Computed values

crystal & symmetry & system & method & remark & result & experimental value \\
\hline
Co$_2$InScZr & Cmmm & - & DFT-LDA & - & near-Fermi-level density of states (DOS, window half-width ≈ 0.2 eV) 0.980 states/eV per atom & - \\
AgCoGe$_2$ & Pmn2$_1$ & at 1.5 gigapascals & DFT-LDA & - & near-Fermi-level density of states (DOS, window half-width ≈ 0.2 eV) 0.391 states/eV per atom & - \\
ordered Sn$_{0.25}$Si$_{0.25}$Ge$_{0.5}$ & Fmm2 & biaxially strained by +3% in the (001) plane & DFT (PBE) & - & near-Fermi-level density of states (DOS, window half-width ≈ 0.2 eV) 0.087 states/eV per atom & - \\
P$_2$Ru$_2$Y & I4/mmm & +2% axial strain along [001] at fixed cross-section & DFT (PBEsol) & - & near-Fermi-level density of states (DOS, window half-width ≈ 0.2 eV) 0.374 states/eV per atom; elastic strain energy 4.474 meV/atom; σ$_{uniaxial}$ (tensile > 0) 4.746 GPa & - \\
Ta2AsP & Imm2 & -0.5% biaxial strain in the (001) plane & DFT (PBE) & - & near-Fermi-level density of states (DOS, window half-width ≈ 0.2 eV) 0.141 states/eV per atom; elastic strain energy 0.962 meV/atom; avg. in-plane stress (+ = tension) -1.784 GPa & - \\
K2IrMoO6 & P4/mmm & - & AM05 & - & near-Fermi-level density of states (DOS, window half-width ≈ 0.2 eV) 0.414 states/eV per atom; degree of spin polarisation around E$_F$ 11.58 %; maximum spin magnetic moment on a single atom 0.419 μ_B & - \\
Pb2RuGeO6 & I4/m & - & RPBE & - & near-Fermi-level density of states (DOS, window half-width ≈ 0.2 eV) 0.444 states/eV per atom; degree of spin polarisation around E$_F$ -83.02 %; maximum spin magnetic moment on a single atom 1.224 μ_B & - \\
Nb3Sn & P63/mmc & - & DFT (PBEsol) & - & near-Fermi-level density of states (DOS, window half-width ≈ 0.2 eV) 1.220 states/eV per atom & - \\
CsCl-type AlRh & - & - & r2SCAN meta-GGA & - & near-Fermi-level density of states (DOS, window half-width ≈ 0.2 eV) 0.242 states/eV per atom; Fermi velocity averaged over the Fermi surface 6.126 10⁵ m/s; melting point 2688 K & melting point 2333 K (phase-diagram study by thermal analysis) \\
HfMoN$_2$ & P$\bar{6}$m2 & - & MS2 & - & near-Fermi-level density of states (DOS, window half-width ≈ 0.2 eV) 0.420 states/eV per atom; Fermi velocity averaged over the Fermi surface 4.748 10⁵ m/s & - \\
LaRh2As2 & P4/nmm & +1.5% biaxial strain in the (001) plane & DFT (PBE) & - & near-Fermi-level density of states (DOS, window half-width ≈ 0.2 eV) 0.771 states/eV per atom; elastic strain energy 4.126 meV/atom; avg. in-plane stress (+ = tension) 2.108 GPa & - \\
As$_2$Ge$_2$O$_5$ & P$\bar{3}$m1 & - & DFT-LDA & doubtful & near-Fermi-level density of states (DOS, window half-width ≈ 0.2 eV) 0.060 states/eV per atom & - \\
B2 AlNi & - & biaxially strained by -2% in the (110) plane & MS2 & - & near-Fermi-level density of states (DOS, window half-width ≈ 0.2 eV) 0.399 states/eV per atom; Fermi velocity averaged over the Fermi surface 7.174 10⁵ m/s; elastic strain energy 9.890 meV/atom; avg. in-plane stress (+ = tension) -8.483 GPa & - \\
GeSSe & - & sheet, on the lattice of TiSSe & DFT (PBEsol) & - & near-Fermi-level density of states (DOS, window half-width ≈ 0.2 eV) 0.300 states/eV per atom & - \\
AuPb$_4$Pd & I422 & biaxially strained by +2.4% in the (001) plane & r2SCAN meta-GGA & - & near-Fermi-level density of states (DOS, window half-width ≈ 0.2 eV) 0.446 states/eV per atom; avg. in-plane stress (+ = tension) 1.664 GPa & - \\
WSiC2 & I-42d & -2% biaxial strain in the (001) plane & DFT (PBEsol) & - & near-Fermi-level density of states (DOS, window half-width ≈ 0.2 eV) 0.599 states/eV per atom; elastic strain energy 8.870 meV/atom; avg. in-plane stress (+ = tension) -6.128 GPa & - \\
ordered Hf$_{0.25}$Zr$_{0.75}$N & P$\bar{6}$m2 & - & WC & doubtful: the k-mesh, or the interpolation on it, may be too coarse & near-Fermi-level density of states (DOS, window half-width ≈ 0.2 eV) 0.282 states/eV per atom & - \\
ordered InTe$_{0.5}$Se$_{0.5}$ & P4/mmm & - & DFT (PBEsol) & doubtful: the k-mesh, or the interpolation on it, may be too coarse & near-Fermi-level density of states (DOS, window half-width ≈ 0.2 eV) 0.495 states/eV per atom; Fermi velocity averaged over the Fermi surface 7.043 10⁵ m/s & - \\
AlBaGe & P$\bar{6}$m2 & - & DFT (PBEsol) & - & near-Fermi-level density of states (DOS, window half-width ≈ 0.2 eV) 0.568 states/eV per atom; Fermi velocity averaged over the Fermi surface 4.325 10⁵ m/s & - \\
In2HfZrSi2 & P-3m1 & - & DFT-LDA & - & near-Fermi-level density of states (DOS, window half-width ≈ 0.2 eV) 0.760 states/eV per atom & - \\
α-Sn & - & - & DFT (PBE) & - & near-Fermi-level density of states (DOS, window half-width ≈ 0.2 eV) 0.082 states/eV per atom; Hill shear modulus 20.56 GPa; Young's modulus E in the Hill approximation 51.85 GPa; C$_{11}$ 55.63 GPa; C$_{12}$ 26.48 GPa; C$_{44}$ 25.88 GPa & C11 69 GPa (gray tin, 300 K), C12 29 GPa (diamond), C44 36.2 GPa (gray tin, 300 K); Sn (I41/amd): shear modulus 18 GPa; Sn (tetragonal, I41/amd): Young's modulus 49.9 GPa \\
BiFe$_2$O$_6$Ru & R3 & - & DFT (PBEsol) & - & near-Fermi-level density of states (DOS, window half-width ≈ 0.2 eV) 0.538 states/eV per atom; degree of spin polarisation around E$_F$ -81.11 %; maximum spin magnetic moment on a single atom 3.555 μ_B & - \\
NaAlSi & P4/nmm & +0.75% uniaxial strain along [001] & DFT (PBEsol) & - & near-Fermi-level density of states (DOS, window half-width ≈ 0.2 eV) 0.143 states/eV per atom & - \\
NbN & Fm-3m & - & DFT (PBE) & - & near-Fermi-level density of states (DOS, window half-width ≈ 0.2 eV) 0.463 states/eV per atom; Fermi velocity averaged over the Fermi surface 8.381 10⁵ m/s & - \\